Computed values

crystal  symmetry  expt.  theory  volume [Å3/atom]
HoAu2  I4/mmm  volume 20.15 Å³/atom (diffraction)  MACE-MPA-0 (machine-learned potential)  21